LiSbTe₂ [P3̄m1] / DFT-PBEsol (remark: doubtful) / static permittivity 63.8
Y₃Na₃Se₂S₄ [P1̄] / DFT-r2SCAN / static permittivity 12.6
rhombohedral LaGaO₃ [R3̄c] / DFT-PBE / static permittivity 43.5 [expt.: LaGaO3 (Pnma): static permittivity = 25 (single crystal)]
SnCdO₃ [C2/m] / DFT-PBE (remark: doubtful) / static permittivity 14.3
ordered Cs₀.₅K₀.₅B₃H₃ [F4̄3m] / DFT-PBEsol / static permittivity 6.4
chalcopyrite-type ZnSiP₂ / DFT-PBE / static permittivity 12.4 [expt.: static permittivity = 11.52 (average over crystal directions)]
MgNa₄Te₂Br₂ [I4/mmm] / DFT (LDA) (remark: doubtful) / static permittivity 15.6
Al₄InScN₆ [Cm] / DFT-PBE / static permittivity 11.0
ordered NbBr₂.₅Cl₁.₅ [Cm] / PBE+D3(BJ) (remark: doubtful) / static permittivity 7.8
ordered Ge₀.₅SnSi₁.₅N₄ [Pm] / DFT-r2SCAN / static permittivity 9.9
HfGeZrTiO8 [I-4] / DFT-PBEsol / static permittivity 23.8
ZnTe / DFT-PBEsol (remark: doubtful) / static permittivity 11.6 [expt.: static permittivity = 10.4 (zincblende)]
cubic perovskite SnSrO₃ / DFT-PBE (remark: doubtful) / static permittivity 90.4 [expt.: SnSrO3 (perovskite, Pnma): static permittivity = 18 (ceramic, 293 K, at 1 MHz)]
ScSiGeNbO₈ [I4̄m2] / DFT-PBEsol / static permittivity 17.1
cubic Na₃SbSe₄ / DFT-PBE (remark: doubtful) / static permittivity 17.0
GaInO₃ [R32] / DFT-PBE / static permittivity 15.8